Calculated properties

When a Sn dopant on a vanadium site in V2ZnO4 [#141] (1 in 8) is calculated with DFT-r2SCAN (remark: doubtful: the run may have ended in a false, metastable or unconverged electronic or spin state), the density of states N(E) averaged over approximately E_F ± 0.4 eV is 0.268 states/eV per atom.
When the (010) facet of ordered Ga0.25Al0.75P0.5Sb0.5 [#8] (10.3 Å film) is calculated with DFT-r2SCAN, the E_vac − E_VBM is 5.4 eV.
We ran DFT-PBEsol on a Cl dopant on an O site in AlZn2AgO4 [#121] (1 in 20) (remark: doubtful) and found that its substitution energy is 2.0 eV.
When Ca4GeTe2S3 [#5] is calculated with PET-OMAD-S (machine-learned potential), the V/N is 26 Å³/atom.
When a C dopant on a N site (site 4 of 8) in Mo3NbN4 [#156] (4.17% C) is calculated with r2SCAN+D3(BJ)-ATM+SOC, the density of states N(E) averaged over approximately E_F ± 0.4 eV is 0.350 states/eV per atom.
We ran HSE12s on a Cu dopant on a Rh site (next to 2 Rh and 6 Sn) in Sn4Rh3 [#166] (1 in 12) and found that its density of states N(E) averaged over approximately E_F ± 0.4 eV is 0.315 states/eV per atom.
When the neutral Se vacancy (site 3 of 3) in TiZr2Se6 [#164] (36-atom cell) is calculated with HSE06+D3(BJ), the theoretical largest E_g near the Fermi energy is 0.458 eV and the theoretical ε(lowest unoccupied) − ε(highest occupied) is 0.000 eV.
We ran MVS on the (100) facet of AlPd2LaMg [#129] (8.5 Å film) and found that its density of states N(E) averaged over approximately E_F ± 0.2 eV is 0.609 states/eV per atom.
When the (100) facet of HgCd2S2Se [#36] (6.3 Å film) is calculated with DFT-HSE06, the theoretical bandgap is 2.3 eV.
When AlRuBa2O6 [#166] is calculated with DFT-r2SCAN (remark: not the ground state), the largest atomic spin magnetic moment is 1.711 μ_B.
We ran BEEF-vdW on a (11-20) film of LaAg2Zn (about 11 Å thick (on the ordered crystal's own axes), with Li for the outermost Ag) and found that its density of states N(E) averaged over approximately E_F ± 0.2 eV is 0.984 states/eV per atom.
We ran r2SCAN+SOC on a Ta dopant on an Ir site (13-fold site) in Ir3Si [#140] (1 in 24) and found that its density of states N(E) averaged over approximately E_F ± 0.4 eV is 0.503 states/eV per atom.
We ran r2SCAN+SOC on Ta substituting for Y in Mg2Y [I41/amd] (1 in 8) and found that its density of states N(E) averaged over approximately E_F ± 0.4 eV is 0.847 states/eV per atom.
When the (101) facet of V2La3N6 [#139] (11.4 Å film) is calculated with DFT-PBEsol, the surface energy γ is 1.3 J m-2.
When a (100)-cut slab of Cu7Ag (about 7 Å thick, with Rh for the outermost Ag) is calculated with N12-SX, the density of states N(E) averaged over approximately E_F ± 0.2 eV is 0.171 states/eV per atom.
When the (110) facet of zinc-blende BP [#216] (19.2 Å film) is calculated with DFT-PBEsol, the theoretical min. direct gap is 1.382 eV. When BP (F-43m) is measured, the smallest direct gap is 4.25 eV (film, photo- and electroreflectance).